We ran Boltzmann equation in the hybrid HSE06 on GeNiO₂ (P1) (remark: without scattering by spins) and found that its ratio of κL along the most conductive direction to that along the least conductive at room temperature (Boltzmann transport, HSE06) is 2.62, its lattice thermal conductivity along the least conductive direction at room temperature (BTE, HSE06) is 2.21 W/(m·K) and its HSE06 lattice thermal conductivity κ_lat at room temperature, averaged over x, y and z is 3.9 W/(m·K).
When In₂O₅V (Pna2₁) is calculated with Boltzmann equation in the hybrid HSE06 (remark: without scattering by spins, k-mesh untested), the ratio of κL along the most conductive direction to that along the least conductive at room temperature (Boltzmann transport, HSE06) is 1.35, the lattice thermal conductivity along the least conductive direction at room temperature (BTE, HSE06) is 3.95 W/(m·K) and the HSE06 lattice thermal conductivity κ_lat at room temperature, averaged over x, y and z is 4.77 W/(m·K).
We ran Boltzmann equation in the hybrid HSE06 on BaFe₄O₈Sr (P3̄1m) (remark: without scattering by spins) and found that its ratio of κL along the most conductive direction to that along the least conductive at room temperature (Boltzmann transport, HSE06) is 1.32, its lattice thermal conductivity along the least conductive direction at room temperature (BTE, HSE06) is 1.11 W/(m·K) and its HSE06 lattice thermal conductivity κ_lat at room temperature, averaged over x, y and z is 1.35 W/(m·K).
When F₂OV (Cc) is calculated with Boltzmann equation in the hybrid HSE06 (remark: without scattering by spins), the ratio of κL along the most conductive direction to that along the least conductive at room temperature (Boltzmann transport, HSE06) is 1.52, the lattice thermal conductivity along the least conductive direction at room temperature (BTE, HSE06) is 5.05 W/(m·K) and the HSE06 lattice thermal conductivity κ_lat at room temperature, averaged over x, y and z is 6.4 W/(m·K).
When Y4C2F (Imma) is calculated with Boltzmann equation in the hybrid HSE06 (remark: without scattering by electrons; metallic, and in good metals electrons carry most of the heat; the lattice part leaves out scattering by electrons, so may be too high), the ratio of κL along the most conductive direction to that along the least conductive at room temperature (Boltzmann transport, HSE06) is 1.16, the lattice thermal conductivity along the least conductive direction at room temperature (BTE, HSE06) is 1.52 W/(m·K) and the HSE06 lattice thermal conductivity κ_lat at room temperature, averaged over x, y and z is 1.64 W/(m·K).
We ran Boltzmann equation in the hybrid HSE06 on F₆LiNiRh (P4₂nm) (remark: without scattering by spins) and found that its ratio of κL along the most conductive direction to that along the least conductive at room temperature (Boltzmann transport, HSE06) is 1.10, its lattice thermal conductivity along the least conductive direction at room temperature (BTE, HSE06) is 5.88 W/(m·K) and its HSE06-BTE ⟨κl⟩ at room temperature is 6.08 W/(m·K).
When GaSc₂Te (Cmcm) is calculated with Boltzmann equation in the hybrid HSE06 (remark: without scattering by electrons; metallic, and in good metals electrons carry most of the heat; the lattice part leaves out scattering by electrons, so may be too high), the ratio of κL along the most conductive direction to that along the least conductive at room temperature (Boltzmann transport, HSE06) is 3.31, the lattice thermal conductivity along the least conductive direction at room temperature (BTE, HSE06) is 2.97 W/(m·K) and the HSE06-BTE ⟨κl⟩ at room temperature is 7.30 W/(m·K).
We ran Boltzmann equation in the hybrid HSE06 on Gd₂O₅Ti (Pnma) (remark: without scattering by spins) and found that its ratio of κL along the most conductive direction to that along the least conductive at room temperature (Boltzmann transport, HSE06) is 1.77, its lattice thermal conductivity along the least conductive direction at room temperature (BTE, HSE06) is 4.86 W/(m·K) and its HSE06 lattice thermal conductivity κ_lat at room temperature, averaged over x, y and z is 6.21 W/(m·K).
We ran Boltzmann equation in the hybrid HSE06 on F₂FeO₈P₂V (P1̄) (remark: without scattering by spins) and found that its ratio of κL along the most conductive direction to that along the least conductive at room temperature (Boltzmann transport, HSE06) is 2.36, its lattice thermal conductivity along the least conductive direction at room temperature (BTE, HSE06) is 2.80 W/(m·K) and its HSE06 lattice thermal conductivity κ_lat at room temperature, averaged over x, y and z is 4.35 W/(m·K).
When AgCuGeHgTe₄ (I4̄) is calculated with Boltzmann equation in the hybrid HSE06 (remark: k-mesh untested), the ratio of κL along the most conductive direction to that along the least conductive at room temperature (Boltzmann transport, HSE06) is 1.04, the lattice thermal conductivity along the least conductive direction at room temperature (BTE, HSE06) is 1.45 W/(m·K) and the HSE06-BTE ⟨κl⟩ at room temperature is 1.48 W/(m·K).
When CoCrO₄ (Cmcm) is calculated with Boltzmann equation in the hybrid HSE06 (remark: without scattering by spins), the ratio of κL along the most conductive direction to that along the least conductive at room temperature (Boltzmann transport, HSE06) is 1.58, the lattice thermal conductivity along the least conductive direction at room temperature (BTE, HSE06) is 5.12 W/(m·K) and the HSE06 lattice thermal conductivity κ_lat at room temperature, averaged over x, y and z is 6.33 W/(m·K).
We ran Boltzmann equation in the hybrid HSE06 on CrF₅Mn (C2/c) (remark: without scattering by spins) and found that its ratio of κL along the most conductive direction to that along the least conductive at room temperature (Boltzmann transport, HSE06) is 2.23, its lattice thermal conductivity along the least conductive direction at room temperature (BTE, HSE06) is 1.42 W/(m·K) and its HSE06 lattice thermal conductivity κ_lat at room temperature, averaged over x, y and z is 2.2 W/(m·K).
When Ni2SiO4 (Fd-3m) is calculated with Boltzmann equation in the hybrid HSE06 (remark: without scattering by spins), the ratio of κL along the most conductive direction to that along the least conductive at room temperature (Boltzmann transport, HSE06) is 1.00, the lattice thermal conductivity along the least conductive direction at room temperature (BTE, HSE06) is 26.12 W/(m·K) and the HSE06 lattice thermal conductivity κ_lat at room temperature, averaged over x, y and z is 26.12 W/(m·K).
In the lab, GeInTe3 (R-3) shows a thermal conductivity of 0.78 W/(m K) (polycrystal, 295 K, laser flash with Dulong-Petit heat capacity). When GeInTe₃ (P3̄1m) is calculated with Boltzmann equation in the hybrid HSE06+D3 (remark: relaxed again to a c axis 8% shorter than its try's), the ratio of κL along the most conductive direction to that along the least conductive at room temperature (Boltzmann transport, HSE06) is 2.21, the wave-like tunneling fraction of κL at room temperature from the Boltzmann transport equation with HSE06 is 7.26 %, the HSE06-BTE average phonon linewidth normalized by frequency at room temperature is 3.03 %, the κL along the lowest-κL direction (HSE06, 300 K) is 0.90 W/(m·K) and the HSE06-BTE ⟨κl⟩ at room temperature is 1.64 W/(m·K).
In the lab, Ag3Ge5P6 (I-43m) shows a thermal conductivity of 1.2 W/(m K) (300 K, lattice part, approximate value). We ran Boltzmann equation in the hybrid HSE06 on Ag₃Ge₅P₆ (I4̄3m) and found that its ratio of κL along the most conductive direction to that along the least conductive at room temperature (Boltzmann transport, HSE06) is 1.00, its lattice thermal conductivity along the least conductive direction at room temperature (BTE, HSE06) is 0.73 W/(m·K), its HSE06 average phonon linewidth-to-frequency ratio at room temperature is 5.8 % and its HSE06-BTE ⟨κl⟩ at room temperature is 0.73 W/(m·K).
We ran Boltzmann equation in the hybrid HSE06 on MgNi2F6 (P-31m) (remark: without scattering by spins) and found that its ratio of κL along the most conductive direction to that along the least conductive at room temperature (Boltzmann transport, HSE06) is 1.28, its lattice thermal conductivity along the least conductive direction at room temperature (BTE, HSE06) is 7.92 W/(m·K), its HSE06-BTE ⟨κl⟩ at room temperature is 9.41 W/(m·K) and its average lattice thermal conductivity at room temperature for a grain size of 20 nm (HSE06) is 4.89 W/(m·K).
When V4O7 (P-1) is calculated with Boltzmann equation in the hybrid HSE06 (remark: without scattering by spins), the ratio of κL along the most conductive direction to that along the least conductive at room temperature (Boltzmann transport, HSE06) is 1.34, the lattice thermal conductivity along the least conductive direction at room temperature (BTE, HSE06) is 10.34 W/(m·K) and the HSE06 lattice thermal conductivity κ_lat at room temperature, averaged over x, y and z is 12.1 W/(m·K).
Experiment gives FeO (wustite, Fm-3m) a thermal conductivity of 10 W/(m K) (296 K). When FeO (C2/c) is calculated with Boltzmann equation in the hybrid HSE06 (remark: without scattering by spins), the ratio of κL along the most conductive direction to that along the least conductive at room temperature (Boltzmann transport, HSE06) is 1.54, the lattice thermal conductivity along the least conductive direction at room temperature (BTE, HSE06) is 6.09 W/(m·K), the HSE06-BTE ⟨κl⟩ at room temperature is 8.14 W/(m·K) and the average lattice thermal conductivity at room temperature for a grain size of 20 nm (HSE06) is 4.42 W/(m·K).
We ran Boltzmann equation in the hybrid HSE06 on CaO₅V₂ (Pmmn) (remark: without scattering by spins) and found that its ratio of κL along the most conductive direction to that along the least conductive at room temperature (Boltzmann transport, HSE06) is 1.94, its lattice thermal conductivity along the least conductive direction at room temperature (BTE, HSE06) is 3.61 W/(m·K) and its HSE06-BTE ⟨κl⟩ at room temperature is 5.49 W/(m·K).
We ran Boltzmann equation in the hybrid HSE06 on BaRh₂Si₉ (C2/c) (remark: k-mesh untested) and found that its ratio of κL along the most conductive direction to that along the least conductive at room temperature (Boltzmann transport, HSE06) is 1.85, its lattice thermal conductivity along the least conductive direction at room temperature (BTE, HSE06) is 4.03 W/(m·K) and its HSE06 lattice thermal conductivity κ_lat at room temperature, averaged over x, y and z is 6.03 W/(m·K).
When GeInO₃ (P3̄1m) is calculated with Boltzmann equation in the hybrid HSE06, the ratio of κL along the most conductive direction to that along the least conductive at room temperature (Boltzmann transport, HSE06) is 1.86, the lattice thermal conductivity along the least conductive direction at room temperature (BTE, HSE06) is 13.54 W/(m·K), the HSE06 average phonon linewidth-to-frequency ratio at room temperature is 1.1 % and the HSE06-BTE ⟨κl⟩ at room temperature is 21.30 W/(m·K).
When LiPSn (R3̄m) is calculated with Boltzmann equation in the hybrid HSE06 (remark: without scattering by electrons; metallic, and in good metals electrons carry most of the heat; the lattice part leaves out scattering by electrons, so may be too high), the ratio of κL along the most conductive direction to that along the least conductive at room temperature (Boltzmann transport, HSE06) is 1.48, the lattice thermal conductivity along the least conductive direction at room temperature (BTE, HSE06) is 2.66 W/(m·K) and the HSE06 lattice thermal conductivity κ_lat at room temperature, averaged over x, y and z is 3.51 W/(m·K).
We ran Boltzmann equation in the hybrid HSE06 on Cu₃O₅Ra₂ (Cmmm) (remark: without scattering by spins) and found that its ratio of κL along the most conductive direction to that along the least conductive at room temperature (Boltzmann transport, HSE06) is 2.12, its lattice thermal conductivity along the least conductive direction at room temperature (BTE, HSE06) is 2.66 W/(m·K) and its HSE06 lattice thermal conductivity κ_lat at room temperature, averaged over x, y and z is 4.15 W/(m·K).
When Cs₄IrO₄ (C2/m) is calculated with Boltzmann equation in the hybrid HSE06 (remark: without scattering by spins), the ratio of κL along the most conductive direction to that along the least conductive at room temperature (Boltzmann transport, HSE06) is 1.99, the lattice thermal conductivity along the least conductive direction at room temperature (BTE, HSE06) is 0.48 W/(m·K) and the HSE06 lattice thermal conductivity κ_lat at room temperature, averaged over x, y and z is 0.78 W/(m·K).
We ran Boltzmann equation in the hybrid HSE06 on MnO₅V₂ (Cmcm) (remark: without scattering by spins) and found that its ratio of κL along the most conductive direction to that along the least conductive at room temperature (Boltzmann transport, HSE06) is 1.12, its lattice thermal conductivity along the least conductive direction at room temperature (BTE, HSE06) is 8.38 W/(m·K) and its HSE06 lattice thermal conductivity κ_lat at room temperature, averaged over x, y and z is 9.02 W/(m·K).
When As₂CoO₆ (P3̄1m) is calculated with Boltzmann equation in the hybrid HSE06 (remark: without scattering by spins), the ratio of κL along the most conductive direction to that along the least conductive at room temperature (Boltzmann transport, HSE06) is 2.18, the lattice thermal conductivity along the least conductive direction at room temperature (BTE, HSE06) is 10.70 W/(m·K) and the HSE06 lattice thermal conductivity κ_lat at room temperature, averaged over x, y and z is 19.11 W/(m·K).
When MgS₅Zn₄ (P3m1) is calculated with Boltzmann equation in the hybrid HSE06, the ratio of κL along the most conductive direction to that along the least conductive at room temperature (Boltzmann transport, HSE06) is 1.82, the κL along the lowest-κL direction (HSE06, 300 K) is 12.3 W/(m·K), the HSE06-BTE average phonon linewidth normalized by frequency at room temperature is 1.69 % and the HSE06-BTE ⟨κl⟩ at room temperature is 19.11 W/(m·K).
We ran Boltzmann equation in the hybrid HSE06 on Ni₂O₇V₂ (P2₁/c) (remark: without scattering by spins) and found that its ratio of κL along the most conductive direction to that along the least conductive at room temperature (Boltzmann transport, HSE06) is 1.28, its lattice thermal conductivity along the least conductive direction at room temperature (BTE, HSE06) is 5.89 W/(m·K) and its HSE06 lattice thermal conductivity κ_lat at room temperature, averaged over x, y and z is 6.85 W/(m·K).
We ran Boltzmann equation in the hybrid HSE06 on AsBaFZn (P4/nmm) and found that its ratio of κL along the most conductive direction to that along the least conductive at room temperature (Boltzmann transport, HSE06) is 1.48, its lattice thermal conductivity along the least conductive direction at room temperature (BTE, HSE06) is 2.84 W/(m·K), its HSE06 average phonon linewidth-to-frequency ratio at room temperature is 2.4 % and its HSE06-BTE ⟨κl⟩ at room temperature is 3.74 W/(m·K).
We ran Boltzmann equation in the hybrid HSE06 on Ca₅O₁₃V₃ (P6₃/m) (remark: without scattering by spins) and found that its ratio of κL along the most conductive direction to that along the least conductive at room temperature (Boltzmann transport, HSE06) is 1.18, its κL along the lowest-κL direction (HSE06, 300 K) is 1.85 W/(m·K) and its HSE06-BTE ⟨κl⟩ at room temperature is 1.96 W/(m·K).
When Cu2GaAlO4 (P-3m1) is calculated with Boltzmann equation in the hybrid HSE06, the ratio of κL along the most conductive direction to that along the least conductive at room temperature (Boltzmann transport, HSE06) is 1.67, the lattice thermal conductivity along the least conductive direction at room temperature (BTE, HSE06) is 31.03 W/(m·K), the HSE06 average phonon linewidth-to-frequency ratio at room temperature is 1.1 % and the HSE06-BTE ⟨κl⟩ at room temperature is 38.01 W/(m·K).
When Sr7Pb3N2 (Cmmm) is calculated with Boltzmann equation in the hybrid HSE06 (remark: without scattering by electrons; metallic, and in good metals electrons carry most of the heat; the lattice part leaves out scattering by electrons, so may be too high), the ratio of κL along the most conductive direction to that along the least conductive at room temperature (Boltzmann transport, HSE06) is 2.17, the κL along the lowest-κL direction (HSE06, 300 K) is 0.95 W/(m·K) and the HSE06-BTE ⟨κl⟩ at room temperature is 1.59 W/(m·K).